- SrCa2Pd2 (P4/mbm), (100) surface, 11.8 Å film: DFT (r2SCAN) theoretical band gap 0.00 eV
- Ag₂AuMg₃ (P4/mmm), (101) surface plane, 9.3 Å thick film: LDA (VWN) (remark: doubtful: it includes the strain energy of another functional's geometry) surface energy 1.27 J/m²
- AlY₂CaO (P4/mmm): DFT (PBEsol) density of states within about 0.4 eV of the Fermi level 0.426 states/eV per atom, shear modulus (Hill average) 57.69 GPa, Young's modulus (Hill average) 139.4 GPa, elastic constant C11 164.5 GPa, elastic constant C12 49.05 GPa, elastic constant C13 38.10 GPa
- In6P2As3Sb (P-4m2), neutral In-on-As antisite (site 2 of 2), 24-atom cell: hybrid DFT (HSE06) (remark: doubtful: a hybrid seldom loses a moment, so this one has probably kept a false state from its start) theoretical gap between filled and empty levels 0.000 eV, net spin moment of the cell 0.000 μB, largest spin moment on one atom 0.000 μB
- PdTeO₃ (P2₁/m): DFT (PBEsol) (remark: doubtful: it includes the strain energy of another functional's geometry) formation energy -0.66 eV per atom
- Cu2GeTe3, (010) film, about 13 Å thick: hybrid DFT (HSE06) theoretical band gap 0.00 eV
- HfPd (Cmcm), Pt substituting for Pd, 1 in 12: HSE12s density of states within about 0.4 eV of the Fermi level 0.499 states/eV per atom
- PdNiK₄Te₄ (C2/m): hybrid DFT (HSE06) mean electron effective mass 0.37 electron masses
- rutile HfO₂ (P4₂/mnm): r2SCAN+D3(BJ) volume 12.5 Å³ per atom [measured: HfO2 (P21/c): volume 11.53 Å³/atom (diffraction)]
- Sn₃ZrO₈ (I-42m): rigid-ion Morse (force field) (remark: doubtful: the cell and its end members may not have kept one structure) energy of mixing from ZrO2 and SnO2 in the P42/nmc structure 21.01 meV/atom
- Al₂MoTi₃ (P-3m1): MACE-MPA-0 (machine-learned potential) (remark: without LO-TO splitting) highest zone-center phonon frequency 335 cm⁻¹
- merenskyite (PdTe₂), In-for-Pd substitution (In(Pd)), 1 of 9 replaced: DFT (PBEsol) density of states within about 0.4 eV of the Fermi level 0.488 states/eV per atom